At the HLE16 level, KAuSe2O8 in P-1 (remark: doubtful) shows a m_h* (harmonic average over directions) of 6.149 m₀.
At the DFT-HSE06 level, MnCo3Ni2 in Amm2 (remark: doubtful: it includes the strain energy of another functional's geometry) shows a ΔH_f of 0.12 eV/atom.
At the DFT-r2SCAN level, Co3B2 in P4/mbm (at 6 GPa) shows an electronic density of states near the Fermi level (within about 0.2 eV) of 0.844 states/eV per atom, a spin polarization near the Fermi level of -29.94 % and a largest atomic spin magnetic moment of 0.953 Bohr magnetons.
At the PET-OMat-S (machine-learned potential) level, Co2AuSn4 in R-3m (at 5 GPa) shows a cell volume per atom of 19.0 Å³ per atom.
At the DFT-PBEsol level, WC in P213 shows a cell volume per atom of 10.4 Å³ per atom. Experiment gives WC (P-6m2) a volume of 10.38 Å³/atom (300 K, diffraction).
At the OFR2 level, MoW3NiSi7 in Pmm2 shows an electronic density of states near the Fermi level (within about 0.4 eV) of 0.533 states/eV per atom.
According to DFT-HSE06, rock-salt magnesium monosulfide has a theoretical energy band gap of 3.79 eV.
At the DFT-r2SCAN level, LiAlSe2 in I-42d shows an effective mass of electrons of 0.40 m₀.
At the MACE-MPA-0 (machine-learned potential) level, RuNi12Ga3 in P4/mmm shows a Hill shear modulus of 82.93 GPa, a Hill-averaged Young's modulus of 216.3 GPa, a second-order elastic constant C11 of 254.2 GPa, a second-order elastic constant C12 of 149.5 GPa, a second-order elastic constant C13 of 151.7 GPa and a second-order elastic constant C33 of 245.6 GPa.
At the DFT-r2SCAN level, RhCo3Al4 in P4/mmm (+2.25% uniaxial strain along [001]) shows an electronic density of states near the Fermi level (within about 0.2 eV) of 0.470 states/eV per atom, an E(ε) − E(0) of 4.719 meV atom⁻¹ and a σ (uniaxial, tension positive) of 5.451 GPa.
At the PBEsol+U level, Y3Pt2AuIn3 in P-62m shows a cell volume per atom of 21.4 Å³ per atom.
According to DFT-HSE06, BaMoAsO6 in P-31c has a theoretical energy band gap of 1.67 eV.
At the r2SCAN+rVV10 level, Hf4Mn in I4/m shows a cell volume per atom of 19.4 Å³ per atom.
According to WC, In5N2Sb3 in Cm has an electronic density of states near the Fermi level (within about 0.2 eV) of 0.144 states/eV per atom.
At the MVS level, Mg3Be2Se4Te in Imm2 shows a theoretical minimum direct band gap of 2.393 eV.
According to DFT-HSE06, CdHgZn2S4 in Aem2 has a ΔH_f of -0.70 eV/atom.